{"compound": "Al16Pt9Y2", "space_group": "Immm", "method": "r²SCAN", "minimum Pt–Al interatomic distance [Å]": 2.46, "minimum Y–Pt interatomic distance [Å]": 3.25}
{"compound": "C16H13ClFN3O2S", "space_group": "P-1", "method": "r²SCAN+rVV10", "per-atom electron population of the occupied N(2p) states": 3.3, "centre of gravity of the occupied N 2p states with respect to the top of the valence band [eV]": -4.35, "per-atom electron population of the occupied S(3p) states": 1.4, "centre of gravity of the occupied S 3p states with respect to the top of the valence band [eV]": -7.69, "per-atom electron population of the occupied Cl(3p) states": 5.0, "centre of gravity of the occupied Cl 3p states with respect to the top of the valence band [eV]": -3.61}
{"compound": "Sr6Pt(CN2)2N3", "space_group": "P21212", "method": "r²SCAN", "electron effective mass m_n* (density of states) [m_e]": 9.8, "effective density of states for electrons at room temperature [per cm³]": 7.7e+20, "energy of the next same-spin conduction band above the lowest conduction band [eV]": 0.00, "hole mass [m_e]": 12, "m_h* (DOS) [m_e]": 7.3, "VB effective density of states at room temperature [per cm³]": 4.9e+20}
{"compound": "TiCuBaS3", "space_group": "Cmcm", "method": "r²SCAN", "per-atom electron population of the occupied Ba(5p) states": 6.0, "centre of gravity of the occupied Ba 5p states with respect to the top of the valence band [eV]": -13.47, "per-atom electron population of the occupied Cu(3d) states": 9.7, "centre of gravity of the occupied Cu 3d states with respect to the top of the valence band [eV]": -2.87, "per-atom electron population of the occupied Ti(3d) states": 2.7, "centre of gravity of the occupied Ti 3d states with respect to the top of the valence band [eV]": -2.46}
{"compound": "AlPd2Mg", "space_group": "P4/mmm", "method": "r²SCAN", "interband ε_2 at 0.5 eV": 43, "interband ε_2 at 0.75 eV": 19, "interband ε_2 at 1 eV": 9.2, "interband ε_2 at 1.25 eV": 5.1, "interband ε_2 at 1.5 eV": 3.1, "interband ε_2 at 2 eV": 3.0}
{"compound": "delafossite CuFeO2", "space_group": "R-3m", "method": "r²SCAN+U shifted to the HSE06 gap", "static refractive index n(0)": 2.58, "electronic contribution to the dielectric constant": 6.67, "refractive index n (λ = 589 nm)": 3.52, "double refraction at long wavelengths": 0.110, "Δn(589 nm)": 0.871, "optical absorption edge at 1 μm⁻¹ (direct transitions only) [eV]": 1.89}
{"compound": "In3Ta2Y4C3", "space_group": "C2/c", "method": "r²SCAN", "electric field gradient V_zz at Ta [×10²¹ V/m²]": 19.1, "quadrupole asymmetry parameter for tantalum": 0.22, "Ta quadrupolar coupling magnitude [MHz]": 1467, "maximum tantalum nuclear quadrupole resonance (NQR) frequency [MHz]": 313}
{"compound": "C2H6KNO4S2", "space_group": "P21/c", "method": "r²SCAN+rVV10", "E_f [eV/atom]": -0.73}
{"compound": "LaAl3B4O12", "space_group": "R32", "method": "r²SCAN", "energy offset between the first and second valence bands [eV]": 0.25}
{"compound": "PbTl2Cl8", "space_group": "C2/m", "method": "r²SCAN+rVV10", "energy offset between the first and second valence bands [eV]": 0.16}
{"compound": "CdAs2", "space_group": "P21/c", "method": "r²SCAN+rVV10", "electron mass 2° off the c-axis [m_e]": 0.080, "effective mass of electrons at an angle of 2° to the normal of the (100) plane [m_e]": 0.19, "m_e* along b [m_e]": 0.27, "measured": "CdAs2 (I4122): electron mass = 0.58 m_e (in the basal plane, cyclotron resonance)"}
{"compound": "Ca7H12Br2", "space_group": "P-6", "method": "r²SCAN", "minimum Ca–H interatomic distance [Å]": 2.22, "minimum Ca–Br interatomic distance [Å]": 3.00}
{"compound": "Ir9RhFe2", "space_group": "P4/mmm", "system": "Ir-193 Mossbauer data", "method": "r²SCAN", "mean isomer shift δ with respect to metallic iridium [mm/s]": 0.33}
{"compound": "TaMo4", "space_group": "I4/mmm", "method": "r²SCAN", "per-atom electron population of the occupied Ta(5d) states": 3.8, "occupied Ta 5d band centre relative to E_F [eV]": -2.56, "per-atom electron population of the occupied Mo(4d) states": 5.2, "occupied Mo 4d band centre relative to E_F [eV]": -2.73}
{"compound": "NiLaSi", "space_group": "P21/c", "method": "r²SCAN", "mean interband ε″ (800–2500 nm)": 32}
{"compound": "SrBiFeTiO6", "space_group": "R3", "method": "r²SCAN+U", "modulus of rigidity [GPa]": 65.6, "Young's modulus E [GPa]": 167, "Poisson's ratio": 0.27, "crystallographic density D_x [g/cc]": 6.65, "K [GPa]": 118, "A^U": 0.71}